- Al4NiCo3 (Im-3m): DFT (PBE) density of states within about 0.4 eV of the Fermi level 0.557 states/eV per atom, largest spin moment on one atom 0.000 μB
- rhombohedral Bi (R-3m): RPBE (remark: doubtful) density of states within about 0.4 eV of the Fermi level 0.181 states/eV per atom
- Pd: DFT-LDA (remark: doubtful) density of states within about 0.4 eV of the Fermi level 1.617 states/eV per atom
- AlB2-type ScB2 (P6/mmm): DFT-LDA density of states within about 0.4 eV of the Fermi level 0.288 states/eV per atom
- Fe (Fm-3m): DFT (PBE) (remark: doubtful) density of states within about 0.4 eV of the Fermi level 1.628 states/eV per atom
- pyrite-type PtBi2 (Pa-3): DFT (PBE) (remark: doubtful) density of states within about 0.4 eV of the Fermi level 0.331 states/eV per atom
- AlB2-type VB2 (P6/mmm): rev-vdW-DF2 density of states within about 0.4 eV of the Fermi level 0.390 states/eV per atom
- L12 PtPd3: r2SCAN meta-GGA (remark: doubtful) density of states within about 0.4 eV of the Fermi level 1.461 states/eV per atom
- CdMg2 (Cmcm): DFT (PBE) density of states within about 0.4 eV of the Fermi level 0.307 states/eV per atom, energy of mixing from Cd and Mg in the P63/mmc structure -80.74 meV/atom
- Ir: DFT (PBE) density of states within about 0.4 eV of the Fermi level 0.997 states/eV per atom
- RhRu (P4/mmm): SCAN density of states within about 0.4 eV of the Fermi level 0.996 states/eV per atom
- MgAgBi (F-43m): DFT-LDA density of states within about 0.4 eV of the Fermi level 0.224 states/eV per atom
- hcp Al: PBE+D3 density of states within about 0.4 eV of the Fermi level 0.400 states/eV per atom
- Pt: DFT (PBEsol) density of states within about 0.4 eV of the Fermi level 1.488 states/eV per atom, shear modulus (Hill average) 66.83 GPa, Young's modulus (Hill average) 186.3 GPa, elastic constant C11 364.4 GPa, elastic constant C12 257.0 GPa, elastic constant C44 77.32 GPa [observed: shear modulus = 61 GPa (polycrystal, 291 K, pure, cast), Young's modulus = 171 GPa (fcc, 293 K, static), C11 = 348.7 GPa (single crystal, 300 K, inelastic X-ray scattering), C12 = 250.7 GPa (cubic, single crystal), C44 = 76.5 GPa (single crystal, 300 K)]
- Mg4Ag4BiSb3 (P-43m): DFT (PBEsol) density of states within about 0.4 eV of the Fermi level 0.177 states/eV per atom, highest zone-centre vibration of the computed cell 199.1 cm⁻¹, energy of mixing from MgAgSb and MgAgBi in the F-43m structure 2.055 meV/atom
- LiScAl6 (Fm-3m): DFT (PBE) density of states within about 0.4 eV of the Fermi level 0.340 states/eV per atom, highest zone-centre vibration of the computed cell 358.9 cm⁻¹, energy of mixing from ScAl3 and LiAl3 in the Pm-3m structure 5.222 meV/atom
- Li (Fm-3m): DFT (PBEsol) density of states within about 0.4 eV of the Fermi level 0.476 states/eV per atom, Drude plasma energy (mean over directions) 6.642 eV, resistivity times mean free path, ρλ (mean over directions) 9.386 10⁻¹⁶ Ω m², energy relative to the bcc structure 1.18 meV/atom [observed: Li (Im-3m): plasma energy = 6.4 eV (by fitting optical data)]
- PbAg3 (Pm-3m): TPSS (remark: doubtful: the k-mesh, or the interpolation on it, may be too coarse) density of states within about 0.4 eV of the Fermi level 0.297 states/eV per atom
- B1 HfC: DFT (PBEsol) density of states within about 0.4 eV of the Fermi level 0.151 states/eV per atom, Drude plasma energy (mean over directions) 3.555 eV, resistivity times mean free path, ρλ (mean over directions) 27.04 10⁻¹⁶ Ω m²
- Cu6AuPd (Fm-3m): r2SCAN meta-GGA density of states within about 0.4 eV of the Fermi level 0.248 states/eV per atom
- Au: LDA (VWN) density of states within about 0.4 eV of the Fermi level 0.306 states/eV per atom
- NbTaN2 (P-6m2), 2 + 2 superlattice: rSCAN density of states within about 0.4 eV of the Fermi level 0.075 states/eV per atom
- SnGe (F-43m): DFT (PBEsol) density of states within about 0.4 eV of the Fermi level 0.066 states/eV per atom, shear modulus (Hill average) 30.95 GPa, Young's modulus (Hill average) 77.61 GPa, highest zone-centre vibration of the computed cell 227.4 cm⁻¹, energy of mixing from Ge and Sn in the Fd-3m structure 30.56 meV/atom, Poisson's ratio (Hill average) 0.254
- NbZrC2 (P4/mmm), 1 + 1 superlattice: DFT-LDA density of states within about 0.4 eV of the Fermi level 0.306 states/eV per atom, Drude plasma energy (mean over directions) 5.913 eV, Drude plasma energy (in the basal plane) 5.751 eV, Drude plasma energy (along c) 6.224 eV, resistivity times mean free path, ρλ (mean over directions) 10.17 10⁻¹⁶ Ω m², resistivity times mean free path, ρλ (in the basal plane) 10.65 10⁻¹⁶ Ω m²